compound & symmetry & system & method & cell volume per atom [Å3/atom] & experimental value \\
\hline
tetragonal Mo7V & P4/mmm & - & r2SCAN & 15 & - \\
rhombohedral Rh2Cr2C & R-3m & - & r2SCAN & 11 & - \\
cubic AlGa12Y4 & Im-3m & - & r2SCAN & 19 & - \\
Ba2Y3S6 & C2/m & - & r2SCAN+rVV10 & 27 & - \\
AgCuSO4 & Fdd2 & no spin & HSE06 & 14 & - \\
monoclinic WTi15Si16 & Cm & - & r2SCAN & 15 & - \\
tetragonal Zn7WSm16Sb32 & I-42m & - & r2SCAN+rVV10 & 27 & - \\
rhombohedral CaCoTiP3O12 & R3c & - & r2SCAN+U & 13 & - \\
tetragonal GaMnSi & I4/mmm & - & r2SCAN & 13 & - \\
orthorhombic CuHf2Ge4 & Cmcm & - & r2SCAN & 17 & volume = 16.57 Å³/atom (diffraction) \\
NiSb2 & Pnnm & - & r2SCAN & 21 & volume = 19.00 Å³/atom (diffraction) \\
tetragonal Al2MgSc & P4/mmm & - & BEEF-vdW & 19 & - \\
orthorhombic HgLi2SiSe4 & Pmn21 & - & r2SCAN+rVV10 & 24 & - \\
tetragonal Al4Co5Tc & P4/mmm & - & r2SCAN & 12 & - \\
monoclinic Ti2Zr2C3 & C2/m & - & r2SCAN & 13 & - \\
DyMg3 & Fm-3m & - & r2SCAN & 24 & volume = 23.99 Å³/atom (diffraction) \\
monoclinic NbBa16P7O24N8 & Cm & - & r2SCANh & 16 & - \\
trigonal IrLuBr & P-3m1 & - & r2SCAN+rVV10 & 26 & - \\
triclinic Hf7RuP16O56 & P1 & - & PBE0 & 15 & - \\
monoclinic WBaN3 & P21/c & - & HSE06 & 17 & - \\
PoO2 & Fm-3m & - & r2SCAN & 14 & volume = 15.33 Å³/atom (diffraction) \\
trigonal Ta2N & P-3m1 & - & r2SCAN & 13 & - \\
triclinic Cs8Mg4CrO4(SeO4)7·24H2O & P1 & - & r2SCAN & 12 & - \\
hexagonal Al2ScCON & P63mc & - & r2SCAN & 11 & - \\